| compound | space group | system | method | remark | result | experimental value |
|---|---|---|---|---|---|---|
| MgZn2O3 | Pmn21, #31 | neutral antisite Zn on the Mg sublattice (ZnMg), 48 atoms per supercell | r2SCAN | - | computed largest eigenvalue gap in the neighborhood of the Fermi level 1.678 eV; computed highest occupied to lowest unoccupied eigenvalue gap 1.678 eV | MgZn2O3 (alloy, P63mc): band gap 3.99 eV (film, optical transmission) |
| wurtzite-stannite copper zinc silicon selenide | - | In substituting for Zn (InZn), 1 out of 4 | r2SCAN+D3(BJ)-ATM | - | computed largest eigenvalue gap in the neighborhood of the Fermi level 0.511 eV; computed highest occupied to lowest unoccupied eigenvalue gap 0.000 eV | undoped Cu2ZnSiSe4 (wurtz-stannite, Pmn21): band gap 2.15 eV (indirect, E perpendicular to c, extrapolated to 0 K) |
| ordered Ba0.5Ca0.5HfO3 | Imm2, #44 | neutral O vacancy (VO) (site 3 of 3), 30 atoms per supercell | HSE06 | - | computed largest eigenvalue gap in the neighborhood of the Fermi level 3.597 eV; computed highest occupied to lowest unoccupied eigenvalue gap 1.901 eV | - |
| BiAs2S4 | P1, #1 | - | HSE06 | - | computed largest eigenvalue gap in the neighborhood of the Fermi level 1.964 eV; computed highest occupied to lowest unoccupied eigenvalue gap 1.964 eV | - |
| ordered Sn1.5GeSi0.5N4 | Cm, #8 | neutral antisite Si on the Sn sublattice (SiSn) (4-fold site), 28 atoms per supercell | HSE06 | - | computed largest eigenvalue gap in the neighborhood of the Fermi level 1.802 eV; computed highest occupied to lowest unoccupied eigenvalue gap 1.802 eV | - |
| ScAlO3 perovskite | Pnma | S substituting for O (site 2 of 2), 1 in 24 | HSE06 | - | computed largest eigenvalue gap in the neighborhood of the Fermi level 5.719 eV; computed highest occupied to lowest unoccupied eigenvalue gap 5.719 eV | - |
| β-tellurium trioxide | - | Be substituting for Te (BeTe), 1 out of 8 | TM | - | computed largest eigenvalue gap in the neighborhood of the Fermi level 0.710 eV; computed highest occupied to lowest unoccupied eigenvalue gap 0.278 eV | undoped TeO3 (VF3-type rhombohedral (phase I, beta-TeO3), R-3c): band gap 3.25 eV (powder) |
| MgPbSSe | P-6m2, #187 | P substituting for S (PS) (next to 6 Mg), 1 out of 8 | HSE06 | - | computed largest eigenvalue gap in the neighborhood of the Fermi level 0.704 eV; computed highest occupied to lowest unoccupied eigenvalue gap 0.000 eV | - |
| Ba2LaRuO6 | R-3, #148 | vanadium substituting for Ru, 1 out of 4 | PBEsol | not the ground state | computed largest eigenvalue gap in the neighborhood of the Fermi level 0.229 eV; computed highest occupied to lowest unoccupied eigenvalue gap 0.229 eV | - |
| Sr2ZrPbO6 | P21/c, #14 | Ta substituting for Zr (TaZr), 1 out of 4 | PBEsol | doubtful: the cell isn't fully relaxed | computed largest eigenvalue gap in the neighborhood of the Fermi level 1.884 eV; computed highest occupied to lowest unoccupied eigenvalue gap 0.000 eV | - |
| CdCN2 | R-3m | Ru substituting for Cd, 1 in 8 | TPSSh | - | computed largest eigenvalue gap in the neighborhood of the Fermi level 1.969 eV; computed highest occupied to lowest unoccupied eigenvalue gap 1.969 eV | - |
| aluminium vanadate (AlVO4) | Pnc2, #30 | Br substituting for O (Br_O) (next to 2 Al and 1 V), 1 out of 16 | PBEsol | doubtful | computed largest eigenvalue gap in the neighborhood of the Fermi level 1.173 eV | - |
| Sc2GaAlN4 | I-4 | - | PBEsol | - | computed largest eigenvalue gap in the neighborhood of the Fermi level 2.713 eV; computed highest occupied to lowest unoccupied eigenvalue gap 2.713 eV | - |
| 2H-molybdenum diselenide | - | - | LDA+U | - | computed largest eigenvalue gap in the neighborhood of the Fermi level 0.708 eV; computed highest occupied to lowest unoccupied eigenvalue gap 0.708 eV | band gap 1.08 eV (2H, 300 K, photocurrent spectroscopy) |
| RuP3 | P-1, #2 | - | r2SCAN | - | computed largest eigenvalue gap in the neighborhood of the Fermi level 1.176 eV; computed highest occupied to lowest unoccupied eigenvalue gap 1.176 eV | - |
| Cd2SnSe4 | I-4, #82 | - | r2SCAN | - | computed largest eigenvalue gap in the neighborhood of the Fermi level 1.229 eV; computed highest occupied to lowest unoccupied eigenvalue gap 1.229 eV | - |
| ε-indium monoselenide | P-6m2, #187 | P substituting for Se (PSe) (site 1 of 2), 1 out of 16 | HSE06 | - | computed largest eigenvalue gap in the neighborhood of the Fermi level 0.634 eV; computed highest occupied to lowest unoccupied eigenvalue gap 0.000 eV | undoped InSe (P-6m2): band gap 1.31 eV (4 K, near-band-edge photoluminescence peak) |
| B6As5Sb | Pm | Al substituting for B (site 6 of 6), 1 in 24 | GFN1-xTB (tight binding) | - | computed largest eigenvalue gap in the neighborhood of the Fermi level 0.885 eV; computed highest occupied to lowest unoccupied eigenvalue gap 0.885 eV | - |
| Cs2TeCl4I2 | I4/m, #87 | neutral Te vacancy (VTe), 36 atoms per supercell | HSE06 | - | computed largest eigenvalue gap in the neighborhood of the Fermi level 2.284 eV; computed highest occupied to lowest unoccupied eigenvalue gap 2.284 eV | - |
| hexagonal InGaO3 | P63/mmc | Y substituting for In, 1 in 6 | DD-RSH-CAM+SOC | - | computed largest eigenvalue gap in the neighborhood of the Fermi level 4.853 eV; computed highest occupied to lowest unoccupied eigenvalue gap 4.853 eV | undoped InGaO3 (β-Ga2O3 type, C2/m): band gap 3.3 eV (approximate) |
| CaBiO3 | R3 | Sn substituting for Bi (site 1 of 2), 1 in 6 | HSE12s | doubtful: the cell isn't fully relaxed | computed largest eigenvalue gap in the neighborhood of the Fermi level 1.541 eV; computed highest occupied to lowest unoccupied eigenvalue gap 1.086 eV; total magnetic moment per cell 1 Bohr magnetons; maximum spin magnetic moment on a single atom 0.181 Bohr magnetons | - |
| cubic BaSnO3 | Pm-3m | Si substituting for Sn, 12.5% Si | LDA (VWN) | - | computed largest eigenvalue gap in the neighborhood of the Fermi level 0.603 eV; computed highest occupied to lowest unoccupied eigenvalue gap 0.603 eV | undoped BaSnO3 (cubic perovskite, Pm-3m): band gap 2.95 eV (single crystal, optical transmission) |
| ordered Ga0.25Al0.75P0.5As0.5 | Amm2, #38 | - | SOGGA | - | computed largest eigenvalue gap in the neighborhood of the Fermi level 1.059 eV; computed highest occupied to lowest unoccupied eigenvalue gap 1.059 eV | - |
| Lu2TiO5 | C2/c, #15 | neutral Lu vacancy (VLu), 32 atoms per supercell | HSE06 | - | computed largest eigenvalue gap in the neighborhood of the Fermi level 2.000 eV; computed highest occupied to lowest unoccupied eigenvalue gap 1.435 eV; total magnetic moment per cell 3 Bohr magnetons; maximum spin magnetic moment on a single atom 0.789 Bohr magnetons | - |
| HgAl2SeTe3 | P1, #1 | S substituting for Se (SSe), 1 out of 5 | B3LYP | - | computed largest eigenvalue gap in the neighborhood of the Fermi level 2.191 eV; computed highest occupied to lowest unoccupied eigenvalue gap 2.191 eV | - |
| murdochite-type Mg6MnO8 | - | neutral O vacancy (VO) (5-fold site), 30 atoms per supercell | HSE06 | - | computed largest eigenvalue gap in the neighborhood of the Fermi level 1.292 eV; computed highest occupied to lowest unoccupied eigenvalue gap 1.292 eV; total magnetic moment per cell 6 Bohr magnetons; maximum spin magnetic moment on a single atom 3.221 Bohr magnetons | - |
| MgZrNb2O8 | C2 | - | PBEsol | - | computed largest eigenvalue gap in the neighborhood of the Fermi level 3.277 eV; computed highest occupied to lowest unoccupied eigenvalue gap 3.277 eV | - |
| PdSe6Br2 | P-1 | Te substituting for Br, 1 in 6 | DD-r2SCANH | doubtful | computed largest eigenvalue gap in the neighborhood of the Fermi level 0.700 eV | - |
| ScZn2BiO6 | R3, #146 | - | PBEsol | - | computed largest eigenvalue gap in the neighborhood of the Fermi level 2.410 eV; computed highest occupied to lowest unoccupied eigenvalue gap 1.239 eV | - |
| Cd5ZnS6 | R3, #146 | - | HSE06 | - | computed largest eigenvalue gap in the neighborhood of the Fermi level 2.334 eV; computed highest occupied to lowest unoccupied eigenvalue gap 2.334 eV | - |
| In2AlAs3 | P63mc, #186 | Zn substituting for In (ZnIn) (site 1 of 2), 1 out of 16 | HSE06 | - | computed largest eigenvalue gap in the neighborhood of the Fermi level 0.975 eV; computed highest occupied to lowest unoccupied eigenvalue gap 0.000 eV | - |
| germanium diiodide (GeI2) | P63mc, #186 | - | HSE06 | - | computed largest eigenvalue gap in the neighborhood of the Fermi level 2.590 eV; computed highest occupied to lowest unoccupied eigenvalue gap 2.590 eV | GeI2 (P-3m1): band gap 2.59 eV (optical measurement) |